formula, symmetry, case, functional, remark, result, measured
Cu2ZnGeTe4, Pc, temperature: 300, "derived from AMSET without the carriers' screening of phonons (r2SCAN's bands fitted to HSE06's, with spin-orbit coupling), and from the phonons' Boltzmann equation (r2SCAN+rVV10)", -, peak figure of merit with holes at 600 K for the lattice scaled from 300 K 0.41, -
orthorhombic Hf3C2N, Immm, -, r2SCAN, -, volume 12.2 Å³ per atom, -
chalcopyrite BeSnAs2, -, -, r2SCAN, -, volume 22.2 Å³ per atom, -
trigonal LiMg3SnB4H, P3m1, -, r2SCAN, -, volume 12.1 Å³ per atom, -
orthorhombic Cs4ZnSnSb2Te2, Pccm, -, HSE06, -, formation energy -0.75 eV per atom, -
orthorhombic CaMgMn2O4, Pmn21, -, r2SCAN, -, computed gap's slope with the logarithm of the volume 0.52 eV; gap's slope with pressure -4.7 meV per GPa; computed least direct gap's slope with the logarithm of the volume -0.63 eV; growth of the moments for 1% more volume 0.17 %, -
LiRhPdSb, P4/nmm, -, "r2SCAN, from the Fermi surface", -, mean plasma frequency 5.34 eV, -
monoclinic Co3TiO8, P21/c, -, r2SCAN, the magnetic order is undecided, largest atomic moment 0.59 μB; magnetisation 0.32 T; size of the spin polarisation at Fermi level 100 %; lead of parallel spins over the best other order 2 meV per magnetic atom, -
hexagonal La5CuBi3, P63/mcm, (0001)-oriented surface, PBEsol, -, surface energy 0.87 J/m², -
spinel LiTi2O4, -, -, r2SCAN, -, formation energy -3.09 eV per atom, -
monoclinic PdSiSe3, C2/m, -, "G₀W₀@r2SCAN, with spin-orbit coupling where it matters, averaged at 300 K, over all directions", -, mean electron mass by G0W0 0.47 mₑ, -
trigonal MoB2S4, P-3m1, -, r2SCAN+rVV10, -, volume 15.6 Å³ per atom, -
rhombohedral BeAl2C2, R3m, -, r2SCAN, -, computed least direct gap 1.95 eV, -
monoclinic BiTe2, C2/m, non-spin-polarized, r2SCAN+rVV10, -, density 7.33 g/cm³; cohesive energy 2.70 eV/atom; states at Fermi level 0.092 per eV per atom, -
orthorhombic Ba2WO5, Pnma, -, HSE06, -, computed least direct gap 4.42 eV; computed band gap with spin-orbit coupling 4.33 eV; density 7.28 g/cm³; energy above competing phases -21 meV/atom, "band gap = 3.9 eV (powder, UV-vis diffuse reflectance)"
trigonal CaTiTeO6, P312, -, HSE06, -, computed band gap 4.39 eV, -
monoclinic Sc10O6Se9, C2/m, (11-1)-oriented surface, r2SCAN+rVV10, -, surface energy 0.79 J/m², -
monoclinic Na3SnCl7, Cm, (31-1)-oriented surface, r2SCAN+rVV10, -, surface energy 0.17 J/m², -
triclinic Sn17Te7S24Cl20, P1, non-spin-polarized, r2SCAN+rVV10, -, formation energy -0.68 eV per atom, -
rhombohedral Mg3Sb4Si(BF4)4F18, R3, -, r2SCAN+rVV10, -, magnetic moment 0.00 μB per atom, -
Bi3Re3O11, Pn-3, -, r2SCAN, -, volume 12.2 Å³ per atom, -
cubic SnS, P213, "temperature: 300, bands: hse06, carriers: holes, doping: 19", strained cells' stresses (r2SCAN+rVV10), -, "longitudinal modulus, as AMSET was given it 38 GPa", -
orthorhombic GdCuO3, Pbcm, -, r2SCAN, -, density 7.14 g/cm³; energy above competing phases 5 meV/atom; cohesive energy 5.52 eV/atom, -
trigonal Sr8Zr2Ta19Fe19Co2Sb21S8, P3m1, -, r2SCAN, -, volume 19.4 Å³ per atom, -
BaCaLa2O2F6, P4mm, -, r2SCAN, -, magnetic moment 0.00 μB per atom, -
Li5Si2B12, P-1, -, r2SCAN, -, magnetic moment 0.00 μB per atom, -
hexagonal SrAu4Zn, P-6m2, -, G₀W₀@r2SCAN, -, lifetime of electrons at 2 eV by G0W0 7.3 fs; inelastic mean free path of electrons at 2 eV by G0W0 5.5 nm; inelastic mean free path of electrons at 5 eV by G0W0 1.4 nm; lifetime of holes at 2 eV by G0W0 9.2 fs; inelastic mean free path of holes at 2 eV by G0W0 5.3 nm, -
rhombohedral V5Ga2C3, R-3m, -, r2SCAN, -, volume 11.2 Å³ per atom, -
Ta2Fe3AlSb, R3m, -, r2SCAN, -, formation energy -0.15 eV per atom, -
trigonal Na2LiTaNb2O6, P3m1, temperature: 300, Boltzmann equation in r2SCAN, -, "mean lattice thermal conductivity at 300 K by the Boltzmann equation in r2SCAN 22.60 W/(m K); lattice thermal conductivity in r2SCAN at 300 K in the worst direction 3.04 W/(m K); ratio of the lattice thermal conductivity in r2SCAN at 300 K in the best direction to that in the worst 10.7; mean width of the phonons, as a share of their frequency, in r2SCAN at 300 K 1.3 %; share of the lattice thermal conductivity that is tunnelling between modes at 300 K by the Boltzmann equation in r2SCAN 1.16 %", -
sulvanite-type Cu3TaSe4, P-43m, carriers: holes, "full matrix elements in PBEsol, on HSE06's bands", -, hole mobility from full matrix elements 160 cm²/(V s), -
orthorhombic KNaAl2Bi2Sb6, Pmn21, -, r2SCAN+rVV10, -, volume 32.1 Å³ per atom, -